Calculated properties

anatase titanium(IV) oxide (space group I4$_1$/amd), +3% shear strain between [100] and [001]
functional: GW (G0W0@PBE)
calculated smallest direct gap: 3.955 eV
measured: unstrained TiO2 (anatase, I41/amd): smallest direct gap 3.5 eV

In$_3$GaPAs$_3$ (space group Pmm2)
functional: PBEsol+D3
remark: doubtful: the gap is so narrow that the bands may be crossed or inverted
calculated smallest direct gap: 0.052 eV

SrAl$_2$HfO$_6$ (space group R32)
functional: MS2
calculated band gap: 3.86 eV

CuGaO2 (space group R3m)
functional: DFT-LDA
volume: 11.5 Å³/atom
measured: CuGaO2 (R-3m): volume 11.32 Å³/atom (diffraction)

Mg$_4$Zn$_3$O$_7$ (space group C2/m), C2/m order with 48% unlike pairs
functional: rigid-ion Morse (force field)
energy relative to the Cm order: -0.154 meV/atom

MnCo$_4$Ni$_3$ (space group P$\bar{4}$m2), +2% uniaxial strain along [001]
functional: MEAM (force field)
volume: 11.2 Å³/atom

Sb$_4$SeTe$_5$ (space group P1), +0.5% biaxial strain in the (010) plane
functional: DFT-LDA
energy relative to the unstrained cell: 0.295 meV/atom
mean in-plane stress, positive in tension: 0.310 GPa

AgLaO$_2$ (space group I4$_1$/amd)
functional: HSE03
calculated band gap: 1.32 eV

Zr$_6$FeTe$_2$ (space group P$\bar{6}$2m), +2.25% shear strain between [0001] and [11-20]
functional: SevenNet-l3i5 (machine-learned potential)
energy relative to the unstrained cell: 1.484 meV/atom
shear stress: 0.987 GPa

Ti$_3$CN$_2$ (space group Immm), +2.4% biaxial strain in the (010) plane
functional: r2SCAN meta-GGA
volume: 10.1 Å³/atom

HfNb$_3$Si$_4$ (space group Pmm2)
functional: PW91
density of states within about 0.2 eV of the Fermi level: 0.483 states/eV per atom

TiW (space group Cmmm), -1.5% uniaxial strain along [010]
functional: PET-MAD-S 1.6 (machine-learned potential)
lowest optical phonon at the zone centre (negative if imaginary): 140.1 cm⁻¹

CrSb (chromium monoantimonide) (space group P6$_3$/mmc), at 7.5 GPa
functional: DFT (PBEsol)
net moment: 1.20 μB/atom

RuNiSi$_4$ (space group R$\bar{3}$m), at 5 GPa
functional: r2SCAN meta-GGA
volume: 13.5 Å³/atom

BaPbHfZrO$_6$ (space group Pmmm), -1% uniaxial strain along [010]
functional: DFT (PBEsol)
remark: doubtful
hole mass (harmonic mean over directions): 0.554 m_e

IrCo$_3$Si$_4$ (space group R3)
functional: DFT (PBE)
remark: doubtful
shear modulus (Hill average): 97.44 GPa
Young's modulus (Hill average): 255.5 GPa
elastic constant C11: 349.6 GPa
elastic constant C12: 159.4 GPa
elastic constant C13: 155.1 GPa
elastic constant C33: 394.1 GPa